First-principles data

[r2SCAN] barium bismuth tantalum oxide Ba₂BiTaO₆ (#123), pressure: 7.5 GPa: lattice constant a = 4.221 Å, lattice constant c = 8.463 Å, volumetric mass density = 8.377 g/cm^3, average nearest-neighbor distance = 2.224 Å, smallest first-neighbour distance of bismuth = 2.110 Å, longest Bi–X distance (X = first-shell neighbor) = 2.318 Å
[PBEsol] AlSb (P4/mmm): lattice constant a = 3.416 Å, lattice constant c = 3.731 Å, volumetric mass density = 5.673 g/cm^3, average nearest-neighbor distance = 3.052 Å; vs lab value: AlSb (sphalerite, F-43m): density 4.218 g/cm³
[r2SCAN] ordered Ga₄Sn₀.₅Ge₀.₅O₈ (#2), -1% isotropic strain within the (010) plane: lattice constant a = 6.055 Å, lattice parameter b = 6.359 Å, lattice constant c = 7.964 Å, volumetric mass density = 5.733 g/cm^3, average nearest-neighbor distance = 1.865 Å, smallest first-neighbour distance of tin = 1.981 Å
[PBE] Mg3ZnO4 (Pm-3m), -3% uniaxial strain along [111]: lattice constant a = 4.248 Å, volumetric mass density = 4.386 g/cm^3, average nearest-neighbor distance = 2.124 Å, smallest first-neighbour distance of magnesium = 2.124 Å, longest Mg–X distance (X = first-shell neighbor) = 2.124 Å, average lateral strain = 0.613 %
[PBE] gallium aluminum nitride Ga₂AlN₃ (#156): lattice constant a = 3.181 Å, lattice constant c = 7.796 Å, volumetric mass density = 5.066 g/cm^3, average nearest-neighbor distance = 1.933 Å
[PBE] ordered Hf₀.₅Zr₀.₅NbO₄ (#115): lattice constant a = 3.586 Å, lattice constant c = 10.32 Å, volumetric mass density = 7.301 g/cm^3, average nearest-neighbor distance = 2.055 Å, smallest first-neighbour distance of zirconium = 2.073 Å, longest Zr–X distance (X = first-shell neighbor) = 2.073 Å
[LDA] TiSnS3Se, sheet: lattice constant a = 3.452 Å, lattice parameter b = 6.292 Å, average nearest-neighbor distance = 2.455 Å, height difference Δz between the highest and lowest atoms = 3.043 Å, smallest first-neighbour distance of sulfur = 2.373 Å, longest S–X distance (X = first-shell neighbor) = 2.633 Å
[PBEsol] AuInCr4S8 (F-43m), spins ferromagnetic: lattice constant a = 10.08 Å, volumetric mass density = 5.033 g/cm^3, average nearest-neighbor distance = 2.381 Å
[LDA] potassium barium titanium oxide KBaTi₂O₆ (#123), +0.8% isotropic strain within the (001) plane: lattice constant a = 3.943 Å, lattice constant c = 7.826 Å, volumetric mass density = 5.026 g/cm^3, average nearest-neighbor distance = 2.114 Å, smallest first-neighbour distance of potassium = 2.783 Å, longest K–X distance (X = first-shell neighbor) = 2.788 Å
[PBE+D3(BJ)] ordered WS₁.₅Se₀.₅ (#156): lattice constant a = 3.184 Å, lattice constant c = 12.29 Å, volumetric mass density = 8.352 g/cm^3, average nearest-neighbor distance = 2.430 Å
[PBE] cadmium mercury zinc selenide Cd₃HgZn₂Se₆ (#156): lattice constant a = 4.270 Å, lattice constant c = 21.14 Å, volumetric mass density = 5.684 g/cm^3, average nearest-neighbor distance = 2.587 Å
[PBE] ordered Mg₀.₅Zn₀.₅WO₄ (#3), pressure: 4 GPa: lattice constant a = 4.692 Å, lattice parameter b = 5.718 Å, lattice constant c = 4.941 Å, volumetric mass density = 7.332 g/cm^3, average nearest-neighbor distance = 1.884 Å, smallest first-neighbour distance of zinc = 2.028 Å
[PBEsol] Bi3TiAl2O9 (P4/mmm): lattice constant a = 3.825 Å, lattice constant c = 11.44 Å, volumetric mass density = 8.657 g/cm^3, average nearest-neighbor distance = 2.040 Å, smallest first-neighbour distance of aluminum = 1.870 Å, longest Al–X distance (X = first-shell neighbor) = 1.913 Å
[PBEsol] GeO₆Si₂ (#5), +2% isotropic strain within the (001) plane: lattice constant a = 8.830 Å, lattice parameter b = 5.020 Å, lattice constant c = 5.481 Å, volumetric mass density = 3.073 g/cm^3, average nearest-neighbor distance = 1.650 Å, smallest first-neighbour distance of oxygen = 1.633 Å
[PBE] titanium bismuth sulfide TiBi₂S₆ (#43): lattice constant a = 7.370 Å, lattice parameter b = 16.99 Å, lattice constant c = 20.56 Å, volumetric mass density = 3.396 g/cm^3, average nearest-neighbor distance = 2.249 Å, smallest first-neighbour distance of bismuth = 2.508 Å
[PBE+U] thortveitite-type manganese pyrovanadate: lattice constant a = 6.541 Å, lattice parameter b = 8.980 Å, lattice constant c = 5.100 Å, conventional unit-cell parameter β = 102.1 degrees; vs lab value: a = 6.71, b = 8.726, c = 4.97 Å (on the paper's own axes)
[PBE+U] sodium cobalt manganese oxide Na₃Co₃MnO₈ (#166): lattice constant a = 5.756 Å, lattice constant c = 16.25 Å
[PBEsol] Sr2HfTiO6 (P4/m), -0.5% uniaxial strain along [001]: lattice constant a = 5.604 Å, lattice constant c = 4.033 Å, volumetric mass density = 6.524 g/cm^3, average nearest-neighbor distance = 2.103 Å, smallest first-neighbour distance of strontium = 2.613 Å, longest Sr–X distance (X = first-shell neighbor) = 3.060 Å
[PBE+D3(BJ)] Mo3ReS8 (Pmm2), -3% biaxial strain in the (010) plane: lattice constant a = 3.038 Å, lattice parameter b = 12.20 Å, lattice constant c = 5.285 Å, volumetric mass density = 6.194 g/cm^3, average nearest-neighbor distance = 2.380 Å, smallest first-neighbour distance of molybdenum = 2.380 Å
[r²SCAN+D3(BJ)] Pt₃SSe₇Ti (#6): lattice constant a = 6.246 Å, lattice parameter b = 3.652 Å, lattice constant c = 11.25 Å, volumetric mass density = 7.880 g/cm^3, average nearest-neighbor distance = 2.467 Å, conventional unit-cell parameter β = 90.40 degrees
[LDA] scandium bismuth aluminum oxide Sc₂BiAlO₆ (#187), pressure: 16 GPa: lattice constant a = 3.445 Å, volumetric mass density = 6.093 g/cm^3, average nearest-neighbor distance = 1.972 Å, mean bond length between the Bi site and its 5 nearest neighbours = 2.098 Å
[PBE] ordered Pb₃WO₅Br₁.₅Cl₀.₅ (#38), +2% uniaxial deformation along [001]: lattice constant a = 11.29 Å, lattice parameter b = 5.710 Å, lattice constant c = 13.85 Å, volumetric mass density = 7.615 g/cm^3, average nearest-neighbor distance = 2.276 Å, smallest first-neighbour distance of tungsten = 1.734 Å
[PBE+D3(BJ)] WSn2ReS8 (P3m1): lattice constant a = 3.388 Å, lattice constant c = 23.66 Å, volumetric mass density = 6.099 g/cm^3, average nearest-neighbor distance = 2.497 Å
[PBEsol] barium gallium hydride BaGa₂H₂ (#164): lattice constant a = 4.483 Å, lattice constant c = 4.776 Å, volumetric mass density = 5.568 g/cm^3; vs lab value: a = 4.529, c = 4.899 Å
[PBE] Ta2O5 (Pmmn), -1.5% uniaxial strain along [001]: lattice constant a = 3.877 Å, lattice parameter b = 13.15 Å, lattice constant c = 3.847 Å, volumetric mass density = 7.483 g/cm^3, average nearest-neighbor distance = 1.944 Å, smallest first-neighbour distance of tantalum = 1.916 Å; vs lab value: unstrained Ta2O5 (phase not stated): density 8.2 g/cm³ (printed as specific gravity)
[PBE] BiInS₂Te (#44): lattice constant a = 7.643 Å, lattice parameter b = 8.056 Å, lattice constant c = 12.75 Å, volumetric mass density = 4.362 g/cm^3, average nearest-neighbor distance = 2.642 Å, smallest first-neighbour distance of sulfur = 2.537 Å
[PBE] strontium cerate (SrCeO₃) (#156), +1.6% isotropic strain within the (0001) plane: lattice constant a = 3.923 Å, lattice constant c = 5.980 Å, volumetric mass density = 5.743 g/cm^3, average nearest-neighbor distance = 2.317 Å, smallest first-neighbour distance of strontium = 2.434 Å, longest Sr–X distance (X = first-shell neighbor) = 2.840 Å; vs lab value: unstrained SrCeO3 (monoclinic perovskite): density 5.765 g/cm³ (theoretical density)
[PBE] ordered Ga₀.₅Al₀.₅As (#21), -1.5% isotropic strain within the (010) plane: lattice constant a = 5.663 Å, lattice parameter b = 17.50 Å, lattice constant c = 5.665 Å, volumetric mass density = 4.376 g/cm^3, average nearest-neighbor distance = 2.473 Å, smallest first-neighbour distance of arsenic = 2.469 Å
[PBE] ordered Sc₀.₂₅Al₀.₇₅N (#221), pressure: 4 GPa: lattice constant a = 4.192 Å, volumetric mass density = 4.100 g/cm^3, average nearest-neighbor distance = 2.096 Å, smallest first-neighbour distance of scandium = 2.096 Å, longest Sc–X distance (X = first-shell neighbor) = 2.096 Å, relative volume change = -1.677 %
[PBEsol] strontium rhodium tantalum oxide Sr₄RhTaO₈ (#12): lattice constant a = 13.10 Å, lattice parameter b = 3.985 Å, lattice constant c = 7.834 Å, volumetric mass density = 6.486 g/cm^3, average nearest-neighbor distance = 2.111 Å, conventional unit-cell parameter β = 107.4 degrees
[PBEsol] HfCoNiSi2 (P4/nmm): lattice constant a = 3.699 Å, lattice constant c = 9.569 Å, volumetric mass density = 8.937 g/cm^3, average nearest-neighbor distance = 2.352 Å
[PBE+D3(BJ)] HfSSe (#10), +1% uniaxial deformation along [001]: lattice constant a = 5.946 Å, lattice parameter b = 3.651 Å, lattice constant c = 6.383 Å, volumetric mass density = 6.939 g/cm^3, average nearest-neighbor distance = 2.584 Å, smallest first-neighbour distance of sulfur = 2.545 Å